{"formula": "ZnNiTe₂ (101̄0)", "sg": "P3̄m1", "case": "t_film = 7.3 Å", "xc": "DFT-r2SCAN", "work function [eV]": 4.83}
{"formula": "hafnium germanate (001)", "sg": "I4₁/a", "case": "t_film = 10.5 Å", "xc": "MACE-MPA-0 (machine-learned potential)", "surface energy [J/m²]": 0.89}
{"formula": "Bi2Te3", "sg": "R-3m", "case": "sheet, 2 layers", "xc": "PBEsol+D3(BJ)", "electron effective mass [electron masses]": 0.08}
{"formula": "Pd", "sg": "Fm-3m", "experiment": "volume 14.71 Å³/atom (diffraction)", "xc": "DFT-r2SCAN", "volume [Å³ per atom]": 14.9}
{"formula": "Fe4Ni", "sg": "C2/m", "case": "(100) surface, 17.2 Å film", "xc": "DFT-PBEsol", "surface energy [J/m²]": 3.15}
{"formula": "Zn₅S₂Se₂Te (100)", "sg": "I4̄m2", "case": "t_film = 6.1 Å", "xc": "DFT-PBE", "surface energy [J/m²]": 0.34}
{"formula": "LuAlTa₂O₈", "sg": "Immm", "xc": "SevenNet-0 (machine-learned potential)", "formation energy [eV per atom]": -3.08}
{"formula": "quartz-type germanium oxide (0001)", "case": "t_film = 9.4 Å", "xc": "DFT-PBE", "electron affinity [eV]": 4.93}
{"formula": "ordered Sn₀.₅Si₀.₅O₂", "sg": "C222₁", "xc": "DFT-r2SCAN", "volume [Å³ per atom]": 16.1}
{"formula": "manganese dioxide", "sg": "P4₂nm", "case": "substitutional N impurity at the O site, substituted fraction x = 1/24", "xc": "DFT-r2SCAN", "remark": "doubtful: it includes the strain energy of another functional's geometry", "substitution energy [eV]": 3.76}
{"formula": "W₅Mo (010)", "sg": "Cmmm", "case": "t_film = 9.0 Å", "xc": "DFT-PBEsol", "work function [eV]": 4.94}
{"formula": "Cd8Zn3HgS2Se10", "sg": "P1", "case": "As substituting for Se (site 4 of 10), 1 in 10", "xc": "DFT-PBE", "remark": "doubtful", "net spin moment of the cell [μB]": 0.227, "largest spin moment on one atom [μB]": 0.046}
{"formula": "6R-calcium disilicide", "case": "substitutional Sr impurity at the Ca site, substituted fraction x = 1/8", "xc": "DFT-PBEsol", "density of states within about 0.4 eV of the Fermi level [states/eV per atom]": 0.193}
{"formula": "RuNiGe4", "sg": "R-3m", "case": "(11-20) surface, 4.1 Å film", "xc": "DFT-PBE", "work function [eV]": 4.29}
{"formula": "ScAgSn", "sg": "P31m", "case": "neutral Sc-on-Sn antisite defect (next to 6 Ag and 3 Sc), 27-atom simulation cell", "xc": "DFT-r2SCAN", "density of states within about 0.4 eV of the Fermi level [states/eV per atom]": 0.501}
{"formula": "In₂Ga₂AlP₅", "sg": "Cm", "xc": "DFT-PBEsol", "remark": "doubtful", "electron effective mass [electron masses]": 0.11}